First-principles data

According to revPBE, Al2W (Fm-3m) (using the TaAl2 cell parameters) has an avg. Fermi velocity vF of 3.288 10⁵ m/s.
According to DFT-PBEsol, hcp germanium (remark: doubtful) has an avg. Fermi velocity vF of 13.71 10⁵ m/s.
At the PBE+D4 level, Se (Pbam) (remark: doubtful) shows an avg. Fermi velocity vF of 11.16 10⁵ m/s.
According to DFT-PBEsol, CdSe (Fm-3m) has an avg. Fermi velocity vF of 4.367 10⁵ m/s.
At the revPBE level, niobium-three-tin (Pm-3m) (remark: doubtful) shows an avg. Fermi velocity vF of 2.926 10⁵ m/s.
At the DFT-PBE level, MoCo (Pm-3m) (remark: doubtful) shows an avg. Fermi velocity vF of 3.404 10⁵ m/s.
At the RPBE level, L12 AuPd3 (+1% equibiaxial strain in (110)) (remark: doubtful) shows an avg. Fermi velocity vF of 2.482 10⁵ m/s.
At the PBE+D3(BJ) level, CuSnO2 (P4mm) shows an avg. Fermi velocity vF of 3.530 10⁵ m/s.
At the DFT-PBEsol level, MnTe (P63/mmc) (+1% biaxial strain in the (0001) plane) shows an avg. Fermi velocity vF of 3.245 10⁵ m/s, a maximum spin magnetic moment on a single atom of 3.609 μB, a strain-induced change in total energy of 0.565 meV per atom and a mean in-plane stress σ∥ (positive = tensile) of 0.691 GPa. As measured, MnTe (P63/mmc) has an ordered moment of 4.62 μB (for Mn, at 2 K, by neutron diffraction, on a single crystal).
At the DFT (r2SCAN) level, B2 W0.5Mo0.5 (Pm-3m) (remark: doubtful) shows an avg. Fermi velocity vF of 5.879 10⁵ m/s.
At the WC level, ZrHfCSe (R3m) (-2.4% equibiaxial strain in (0001)) (remark: doubtful) shows an avg. Fermi velocity vF of 5.316 10⁵ m/s.
According to DFT (r2SCAN), hafnium(III) nitride (P6_3/mmc) (+3.6% axial strain along [0001] at fixed cross-section) (remark: doubtful) has an avg. Fermi velocity vF of 5.112 10⁵ m/s.